First-principles data

Q: What does LDA give for Ba2 In1 Sn1 (space group Cm, no. 8)?
A: The theoretical E_gap is 0.0 eV.

Task: estimate the AM05 result for Ca3 Ga1 In2 Mg3 (space group P-62m, no. 189).
Answer: theoretical E_gap 0.0 eV

Q: What does WC give for Y3As2Bi (space group P-3m1) (P3m1 order with 33% unlike pairs)?
A: The theoretical E_gap is 0.0 eV.

Q: What does HSE06 give for BaCuGa3 (space group I4mm)?
A: The theoretical E_gap is 0.0 eV.

Task: estimate the WC result for Ge1 Pb7 Sn8 (space group P-4, no. 81) (biaxial ε_∥ = -0.8%, (110) plane).
Answer: theoretical E_gap 0.0 eV

Task: estimate the GGA-PBEsol result for Ga1 Ge5 Mn6 Zr1 (space group P-6m2, no. 187).
Answer: theoretical E_gap 0.0 eV

Q: What does WC give for Cu1 In5 Ni2 (space group Imm2, no. 44) (at a pressure of 8 GPa)?
A: The theoretical E_gap is 0.0 eV.

Task: estimate the GGA-PBEsol result for Ag2 Mn1 Rh5 (space group I4/mmm, no. 139) (with the lattice vectors of MnRh5Cu2).
Answer: theoretical E_gap 0.0 eV

Q: What does TM give for B2 Ga2 N5 Y1 (space group R3m, no. 160)?
A: The theoretical E_gap is 1.5 eV.

Q: What does HSEsol give for Nb1 S1 (space group P-6m2, no. 187) (biaxial ε_∥ = -2%, (10-10) plane)?
A: The theoretical E_gap is 0.0 eV.

Q: What does r²SCAN give for MnPtNi4 (space group Cmmm)?
A: The theoretical E_gap is 0.0 eV.

Task: estimate the B1WC result for As1 Si1 (space group R3m, no. 160).
Answer: theoretical E_gap 0.9 eV
Experiment gives As1 Si1 (C2/m) a band gap of 1.45 eV (powder, diffuse reflectance).

Task: estimate the HSE06+D3(BJ) result for C22H4F8O2 (space group P-1, no. 2) (at a pressure of 4 GPa).
Answer: theoretical E_gap 2.2 eV

Q: What does HSE06 give for Zr2AgGa3 (space group R-3m)?
A: The theoretical E_gap is 0.0 eV.

Task: estimate the evGW@r2SCAN result for CaS2C2O6F6 (space group R-3) (+2.4% biaxial strain in the (0001) plane, other dimensions held).
Answer: theoretical E_gap 11.2 eV

Q: What does MS1 give for Sr2Cr3As2O2 (space group I4/mmm) (no spin)?
A: The theoretical E_gap is 0.0 eV.

Task: estimate the HSEsol result for wurtzite ZnTe (biaxial ε_∥ = +1.5%, (11-20) plane).
Answer: theoretical E_gap 1.9 eV
When ZnTe (P63mc) is measured, the band gap is 2.3 eV (nanostructure, micro-photoluminescence of single nanowires at room temperature).

Task: estimate the HSE06+D3(BJ) result for Ag2 O5 Ru1 (space group I4mm, no. 107).
Answer: theoretical E_gap 0.0 eV

Q: What does r2SCANh give for HfSn2S5Se (space group Cm) (at 0.5 GPa)?
A: The theoretical E_gap is 1.4 eV.

Task: estimate the r2SCAN+rVV10 result for Mg4Zn3CdTe8 (space group C2).
Answer: theoretical E_gap 2.2 eV

Task: estimate the HSE06 result for Cd1 La2 O6 Pt1 (space group R-3, no. 148) (-1.2% axial strain in the [1-100] direction).
Answer: theoretical E_gap 3.5 eV

Task: estimate the TPSS result for Mo1 Si2 Zr2 (space group P4/mbm, no. 127) (strained +5.4% in shear between [110] and [001]).
Answer: theoretical E_gap 0.0 eV

Task: estimate the r²SCAN result for Al2SnN (space group P63/mmc).
Answer: theoretical E_gap 0.0 eV

Task: estimate the HSE06 result for Au1 Cu1 K2 Se2 (space group C2/m, no. 12).
Answer: theoretical E_gap 2.2 eV